Simulation summary

[PBE] InGaAlP3 [P3m1], (11-20) surface, 8.0 Å film: electron affinity = 4.05 eV
[PBE] Cd₂CaAs₂ [P3̄m1], (112̄0) slab, 6.7 Å thick film: electron affinity = 4.20 eV
[PBE0] Ga5P3As2 [R3m], (11-20) surface, 5.9 Å film: electron affinity = 4.31 eV
[LDA] PtNa₂H₆ [Fm3̄m], (110) slab, 10.2 Å thick film: electron affinity = 2.87 eV
[PBE+D3(BJ)] rhombohedral Sb₂Se₃, atomically thin sheet, layer count 2: electron affinity = 4.89 eV [experiment: Sb2Se3 (Pnma): electron affinity 4.15 eV]
[r²SCAN] c-Si, (110) slab, hydrogen-terminated film, 17.4 Å thick: electron affinity = 3.72 eV
[PBE+D3] GaIn₄P₃As₂ [R3m], (112̄0) slab, 4.2 Å thick film: electron affinity = 3.62 eV
[HSE06@PBE] SnSiO₄ [Pc], (010) slab, 10.7 Å thick film: electron affinity = 4.80 eV
[RPBE] AlSb [F4̄3m], (110) slab, 10.9 Å thick film: electron affinity = 4.24 eV [experiment: electron affinity 3.6 eV ((110) face, photoelectric threshold minus the band gap)]
[SCAN] SnGeSe2 [P21/m], sheet, 3 layers (remark: doubtful): electron affinity = 3.52 eV
[HSE06@PBE] HgTe, (110) film, about 14 Å thick, with Se for the outermost Te: electron affinity = 5.01 eV
[revPBE+D3(BJ)] Cd2ZnTe3 [I-4m2], (100) surface, 4.5 Å film: electron affinity = 2.80 eV
[PBE+D3] zinc-blende CdS [F-43m], (110) surface, 12.4 Å film: electron affinity = 4.22 eV [experiment: CdS (P63mc): electron affinity 4.8 eV (single crystal, photoemission)]
[PBE0@PBE] molybdomenite (PbSeO₃), atomically thin sheet, 1L: electron affinity = 1.59 eV
[PBEsol] Sr₂NF, slab model of the (112̄0) surface, roughly 8 Å in thickness, a {110} face of the cubic parent, outermost fluorine substituted with chlorine: electron affinity = 1.78 eV
[PBEsol] Mg3SSeTe [P3m1], (11-20) surface, 6.4 Å film: electron affinity = 3.30 eV
[LDA] InYTeSe [R3m], (112̄0) slab, 4.2 Å thick film: electron affinity = 3.46 eV
[HSE06@PBE] stishovite (SiO₂), (100) slab, 8.5 Å thick film: electron affinity = 3.52 eV [experiment: SiO2 (amorphous): electron affinity 0.9 eV (298 K)]
[HSE06] GeTiO₃, Sb_Ge in a sheet, 25% Sb-doped (remark: doubtful): electron affinity = 3.05 eV
[PBEsol] W₂S₃Se [Cm], atomically thin sheet, layer count 2 (remark: doubtful): electron affinity = 4.29 eV
[revPBE] w-BN [P63mc], (10-10) surface, 11.0 Å film: electron affinity = 2.39 eV [experiment: BN (cubic, F-43m): electron affinity -0.3 eV]
[PBE] chalcopyrite InCuSe₂, (110) slab, 8.3 Å thick film: electron affinity = 4.42 eV [experiment: InCuSe2 (chalcopyrite, I-42d): electron affinity 4.58 eV (300 K)]
[HSE06@PBE] ZnYAsO [P4/nmm], (100) slab, 5.9 Å thick film: electron affinity = 2.95 eV
[r²SCAN+D3(BJ)-ATM] PtHf₄S₈Se₂ [Cm], atomically thin sheet, 1L: electron affinity = 5.04 eV